Task: estimate the MACE-MPA-0+D3(BJ) (machine-learned potential) result for TlCdSbBr6 in P312.
Answer: bulk modulus 23 GPa

Task: estimate the PBEsol result for Co5Al6 in Immm.
Answer: ΔHf -0.6 eV per atom

Q: What does TM give for a (100)-oriented surface of As2 Te2 Ti1 Zr1 in Imm2, #44 (5.4 Å thick)?
A: The electron work function is 4.1 eV.

As measured, InSe (gamma, layered, R3m) has an optical gap of 1.9 eV (few layers, 2 layers, photoluminescence).
Task: estimate the HSE06+D3 result for an isolated sheet of gamma-indium monoselenide in R3m, #160 (1-layer).
Answer: theoretical energy gap 2.4 eV

Q: What does HSEsol give for Cr1 Rb1 Se2 in P-3m1, #164?
A: The theoretical energy gap is 1.5 eV.

Q: What does LDA give for Al2 As6 Ga3 In1 in P1, #1?
A: The theoretical maximum gap around the Fermi energy is 0.609 eV and the theoretical occupied-unoccupied gap is 0.609 eV.

Task: estimate the HSE06 result for a neutral missing Ga atom (VGa) (13-fold site) in Ga2 Ir1 in P-62m, #189 (27-atom host supercell).
Answer: electronic DOS in a window of about ±0.4 eV centered on the Fermi energy 0.249 states/eV per atom

Q: What does r2SCAN give for a (110)-oriented surface of Co2 Pd1 Sc3 in P4/mmm, #123 (6.7 Å thick)?
A: The net magnetization is 0.1 μB/atom.

Q: What does rVV10 give for a neutral F vacancy (site 6 of 6) in AuSb2F12 in P-1 (30-atom cell, from the pure elements)?
A: The defect formation enthalpy ΔHf is 2.6 eV.

Task: estimate the HSE06 result for Ba2 Ge1 O6 Zr1 in Fm-3m, #225.
Answer: theoretical maximum gap around the Fermi energy 5.684 eV and theoretical occupied-unoccupied gap 5.684 eV

Q: What does r2SCAN-L give for Al4 B1 In1 P6 in Cm, #8?
A: The directionally averaged hole effective mass (harmonic mean) is 0.357 mₑ.

Task: estimate the PBEsol result for Cs1 K1 Na2 Se1 Te1 in P4mm, #99.
Answer: a-axis lattice constant 4.946 angstrom, unit-cell edge length c 8.256 angstrom, density 3.491 g/cm³, mean NN distance 3.212 angstrom, mean bond length at the K site for 9-fold coordination 3.760 angstrom and mean bond length at the Cs site for 9-fold coordination 3.674 angstrom